First-principles data

## GdNdO$_3$ (space group No. 33)
derived from displacements and Berry phases for the dielectric response (r²SCAN) results
mean polar phonon frequency: 152 cm-1

## ZrY$_3$O (space group No. 221)
r2SCAN results
E$_{form}$: -1.14 eV/atom

## molybdenum sulfide selenide (MoSeS) (space group No. 164)
r²SCAN+D4 results
B$_0$: 51 GPa

## (S4)(S6)(As4O6)2 (space group Cm), (201) surface
r²SCAN+rVV10 results
surface energy: 0.13 J m⁻²

## GaGe$_8$As (space group No. 44), temperature: 300
r2SCAN results
κ$_{ph}$ ∥ c (300 K, BTE, r2SCAN): 40.30 W/mK
r2SCAN isotope effect P = (κ$_{pure}$ − κ$_{nat}$)/κ$_{nat}$ on the lattice thermal conductivity at 300 K: 8.6 %

## Ir$_3$Y$_2$Ge$_5$ (space group No. 72)
r2SCAN results
B$_0$: 153 GPa

## PtCo$_3$ (space group No. 221), u: 6.9, double counting: fixed, bands: r2scan, kelvin: 600
r²SCAN+DMFT at 600 K with U = 6.9 eV and a fixed double counting results
sensitivity of the electrical resistivity to a factor-of-ten decrease in the assumed scattering rate: 38 %
electronic thermal conductivity κ$_e$ in the paramagnetic state at 600 K from DMFT: 49.7 W/mK

## tantalum disilicide (TaSi$_2$) (space group No. 139)
r2SCAN results
cell volume per atom: 14.5 Å³ per atom
observed: TaSi2 (P6422): volume 14.47 Å³/atom (diffraction)